Computed values

Crystal & Symmetry & Case & lab value & Functional & Remark & Result \\
\hline
BaCaTi$_{2}$O$_{6}$ (barium calcium titanium oxide) & P4/mmm, no. 123 & - & - & DFT-LDA & - & lattice parameter a 3.880 Å; unit cell dimension c 7.740 Å; ρ 5.261 g/cm3; mean NN distance 2.079 Å; shortest Ba nearest-neighbour distance 2.743 Å; longest Ba bond length in the first coordination shell 2.818 Å \\
MoPt$_{2}$Si$_{3}$ (molybdenum platinum silicide) & Pmc2$_{1}$, no. 26 & - & a = 3.484, b = 9.151, c = 5.482 Å (293 K, diffraction, on the paper's own axes) & DFT (PBEsol) & - & lattice parameter a 3.489 Å; lattice parameter b 9.142 Å; unit cell dimension c 5.467 Å; ρ 10.87 g/cm3; mean NN distance 2.433 Å; shortest Mo nearest-neighbour distance 2.518 Å \\
CsRbCl2 & P-3m1 & +3% biaxial strain in the (0001) plane & - & DFT (PBEsol) & - & lattice parameter a 4.762 Å; unit cell dimension c 8.018 Å; ρ 3.050 g/cm3; mean NN distance 3.373 Å; shortest Rb nearest-neighbour distance 3.342 Å; longest Rb bond length in the first coordination shell 3.342 Å \\
alpha-GeTe & R3m & - & a = 4.156, c = 10.663 Å (rhombohedral), density 6.14 g/cm³ & DFT (PBEsol) & - & lattice parameter a 4.156 Å; unit cell dimension c 10.43 Å; ρ 6.397 g/cm3; mean NN distance 2.831 Å; minimum distance from Ge to any other atom 2.831 Å \\
CNVZr & P4/mmm, no. 123 & - & - & DFT (PBEsol) & doubtful & lattice parameter a 3.148 Å; unit cell dimension c 4.310 Å; ρ 6.539 g/cm3; mean NN distance 2.155 Å \\
indium(II) sulfide (InS) & I4/mcm, no. 140 & - & InS (Pnnm): density 5.18 g/cm³ & DFT-LDA & - & lattice parameter a 7.572 Å; unit cell dimension c 6.479 Å; ρ 5.252 g/cm3; mean NN distance 2.664 Å; shortest S nearest-neighbour distance 2.475 Å; longest S bond length in the first coordination shell 2.475 Å \\
CaCeZr$_{2}$O$_{7}$ (calcium cerium zirconium oxide) & Imma, no. 74 & biaxially strained by +1.5% in the (100) plane & - & DFT (PBE) & - & lattice parameter a 7.381 Å; lattice parameter b 7.714 Å; unit cell dimension c 10.80 Å; ρ 5.128 g/cm3; mean NN distance 2.156 Å; shortest Ce nearest-neighbour distance 2.257 Å \\
brannerite-type CdV2O6 & C2/m & - & a = 9.37, c = 6.955 Å (powder X-ray diffraction, on the paper's own axes), density 4280 kg/m³, or 4.28 g/cm³ & DFT (PBEsol) & - & lattice parameter a 9.387 Å; lattice parameter b 3.542 Å; unit cell dimension c 6.953 Å; ρ 4.855 g/cm3; mean NN distance 1.784 Å; lattice angle β of the conventional cell 113.4 deg \\
La$_{2}$RuAlO$_{6}$ (lanthanum ruthenium aluminum oxide) & P4/mmm, no. 123 & under an applied pressure of 3 GPa & - & DFT (PBEsol) & - & lattice parameter a 3.835 Å; unit cell dimension c 7.657 Å; ρ 7.399 g/cm3; mean NN distance 2.047 Å; shortest Al nearest-neighbour distance 1.833 Å; longest Al bond length in the first coordination shell 1.918 Å \\
moly disulfide (MoS$_{2}$) & - & isolated sheet & - & DFT (PBE) & - & lattice parameter a 3.183 Å; mean NN distance 2.412 Å; separation of the outermost nuclei along the surface normal 3.125 Å \\
InGaAlP$_{3}$ (indium gallium aluminum phosphide) & P3m1, no. 156 & - & - & DFT (PBE) & - & lattice parameter a 3.998 Å; unit cell dimension c 9.836 Å; ρ 3.713 g/cm3; mean NN distance 2.412 Å; shortest Al nearest-neighbour distance 2.368 Å; longest Al bond length in the first coordination shell 2.424 Å \\
Pt$_{4}$Co$_{2}$Ge$_{3}$ (platinum cobalt germanide) & Amm2, no. 38 & biaxially strained by -1% in the (001) plane & - & DFT (PBE) & - & lattice parameter a 3.639 Å; lattice parameter b 10.80 Å; unit cell dimension c 6.651 Å; ρ 14.18 g/cm3; mean NN distance 2.433 Å; shortest Ge nearest-neighbour distance 2.367 Å \\
intermetallic MnCoPdNi & Pmm2, no. 25 & - & - & DFT (PBE) & - & lattice parameter a 2.683 Å; lattice parameter b 3.606 Å; unit cell dimension c 5.304 Å; ρ 9.029 g/cm3; mean NN distance 2.499 Å \\
Mg$_{2}$Gd$_{5}$As$_{6}$ (magnesium gadolinium arsenide) & Pbam, no. 55 & - & - & PBE+U & - & lattice parameter a 11.56 Å; lattice parameter b 13.35 Å; unit cell dimension c 4.130 Å \\
intermetallic Ti$_{5}$Mn$_{2}$Co$_{21}$ & P$\bar{3}$m1, no. 164 & - & - & DFT (PBE) & - & lattice parameter a 5.041 Å; unit cell dimension c 14.39 Å \\
FNNa$_{2}$ & P$\bar{6}$m2, no. 187 & under an applied pressure of 5 GPa & - & DFT (PBEsol) & - & lattice parameter a 3.531 Å; unit cell dimension c 9.458 Å; ρ 2.568 g/cm3; mean NN distance 2.069 Å; avg. NN distance at the Na site (6 neighbors) 2.376 Å \\
Mn$_{2}$O$_{9}$Pb$_{2}$Si$_{2}$ & C222$_{1}$, no. 20 & - & - & PBE+U & - & lattice parameter a 7.440 Å; lattice parameter b 10.32 Å; unit cell dimension c 11.31 Å \\
Pb2HfNbO6 & P4mm, No. 99 & P = 10 GPa & - & DFT (PBE) & - & lattice parameter a 4.048 Å; unit cell dimension c 8.114 Å; ρ 9.763 g/cm3; mean NN distance 2.154 Å; avg. NN distance at the Nb site (6 neighbors) 2.015 Å \\
HfSnS2Se2 & P3m1 & at 2 GPa & - & PBE+D3(BJ) & - & lattice parameter a 3.668 Å; unit cell dimension c 11.60 Å; ρ 6.380 g/cm3; mean NN distance 2.593 Å; shortest Sn nearest-neighbour distance 2.583 Å; longest Sn bond length in the first coordination shell 2.672 Å \\
Co$_{3}$Ni$_{3}$Cd$_{2}$C$_{2}$ (cobalt nickel cadmium carbide) & P4mm, no. 99 & - & - & DFT (PBE) & - & lattice parameter a 3.848 Å; unit cell dimension c 7.693 Å; ρ 8.773 g/cm3; mean NN distance 2.072 Å; shortest Ni nearest-neighbour distance 1.920 Å; longest Ni bond length in the first coordination shell 1.947 Å \\
S$_{5}$SeZn$_{6}$ & P3m1, no. 156 & biaxially strained by -1.5% in the (0001) plane & - & DFT (PBEsol) & - & lattice parameter a 3.762 Å; unit cell dimension c 18.94 Å; ρ 4.518 g/cm3; mean NN distance 2.316 Å; shortest S nearest-neighbour distance 2.301 Å; longest S bond length in the first coordination shell 2.319 Å \\
ZrNbP (zirconium niobium phosphide) & Pnma, no. 62 & biaxially strained by -1.2% in the (001) plane & ZrNbP (Pnma): a = 6.886, b = 3.571, c = 8.337 Å (diffraction, on the paper's own axes) & DFT (PBEsol) & - & lattice parameter a 6.747 Å; lattice parameter b 3.498 Å; unit cell dimension c 8.303 Å; ρ 7.291 g/cm3; mean NN distance 2.567 Å; shortest Nb nearest-neighbour distance 2.519 Å \\
Ba$_{2}$ZrVS$_{6}$ (barium zirconium vanadium sulfide) & P$\bar{3}$m1, no. 164 & biaxially strained by -0.75% in the (11$\bar{2}$0) plane & - & DFT (PBE) & - & lattice parameter a 6.835 Å; unit cell dimension c 5.868 Å; ρ 4.235 g/cm3; mean NN distance 2.606 Å; shortest S nearest-neighbour distance 2.401 Å; longest S bond length in the first coordination shell 2.539 Å \\
Cu2PbGeSe4 & I-4 & - & - & DFT (PBE) & - & lattice parameter a 5.894 Å; unit cell dimension c 12.07 Å; ρ 5.726 g/cm3; mean NN distance 2.524 Å \\
GeSi$_{5}$ & Imm2, no. 44 & +3% uniaxial deformation along [001] & - & DFT (PBEsol) & - & lattice parameter a 3.845 Å; lattice parameter b 11.53 Å; unit cell dimension c 5.640 Å; ρ 2.831 g/cm3; mean NN distance 2.372 Å; shortest Ge nearest-neighbour distance 2.408 Å \\
Au4Li & R-3m & -1% biaxial strain in the (0001) plane & - & DFT (PBE) & - & lattice parameter a 2.857 Å; unit cell dimension c 36.19 Å; ρ 15.47 g/cm3; mean NN distance 2.771 Å; shortest Au nearest-neighbour distance 2.714 Å; longest Au bond length in the first coordination shell 3.089 Å \\
Ga$_{5}$Al$_{3}$N$_{8}$ (gallium aluminum nitride) & P3m1, no. 156 & - & - & DFT (PBEsol) & - & lattice parameter a 3.155 Å; unit cell dimension c 20.46 Å; ρ 5.098 g/cm3; mean NN distance 1.917 Å; shortest Al nearest-neighbour distance 1.897 Å; longest Al bond length in the first coordination shell 1.913 Å \\
MnSiO4 & Cmmm & +0.5% biaxial strain in the (001) plane & - & DFT (PBE) & - & lattice parameter a 6.194 Å; lattice parameter b 6.216 Å; unit cell dimension c 2.748 Å; ρ 4.615 g/cm3; mean NN distance 1.818 Å; shortest Mn nearest-neighbour distance 1.872 Å \\
ScHS2 & Cmc21 & +1% biaxial strain in the (010) plane & - & PBE+D3(BJ) & - & lattice parameter a 3.756 Å; lattice parameter b 15.77 Å; unit cell dimension c 5.135 Å; ρ 2.403 g/cm3; mean NN distance 1.960 Å; shortest S nearest-neighbour distance 1.369 Å \\
GeO$_{7}$SiY$_{2}$ & Cm, no. 8 & -1% uniaxial deformation along [010] & - & DFT (r2SCAN) & - & lattice parameter a 6.958 Å; lattice parameter b 8.979 Å; unit cell dimension c 4.864 Å; ρ 4.358 g/cm3; mean NN distance 1.779 Å; shortest Y nearest-neighbour distance 2.214 Å \\
intermetallic MnFe$_{2}$Pt$_{4}$Ni$_{5}$ & Pmmm, no. 47 & +1% uniaxial deformation along [100] & - & DFT (PBEsol) & - & lattice parameter a 3.677 Å; lattice parameter b 3.691 Å; unit cell dimension c 11.03 Å; ρ 13.77 g/cm3; mean NN distance 2.558 Å; shortest Mn nearest-neighbour distance 2.588 Å \\
GeO$_{8}$Sn$_{3}$ & Pmmm, no. 47 & - & - & DFT (PBEsol) & - & lattice parameter a 3.142 Å; lattice parameter b 6.608 Å; unit cell dimension c 6.673 Å; ρ 6.672 g/cm3; mean NN distance 1.997 Å \\